Calculated properties

Calculations on Sc2InAl2N5 (space group No. 12) (-1% equibiaxial strain in (010)) with DFT-PBEsol yield a lattice constant a of 10.01 angstrom, a cell length b of 3.116 angstrom, a unit cell dimension c of 7.529 angstrom, a density of 5.340 g cm⁻³, a mean nearest-neighbour distance of 2.083 angstrom and a d_min(Sc–first shell) of 2.110 angstrom.
With DFT-PBE, we obtain for Ga6P4SbAs (space group No. 8) (with the lattice vectors of Al6P4SbAs) a calculated direct gap E_g,dir of 0.780 eV.
Calculations on TiIr3O8 (space group C2/m) with vdW-DF yield a mean atomic volume of 11 A^3/atom.
Calculations on NaCl-type CdTe with WC yield a mean atomic volume of 27 A^3/atom. Measurements on CdTe (F-43m) find a volume of 34.01 Å³/atom (diffraction).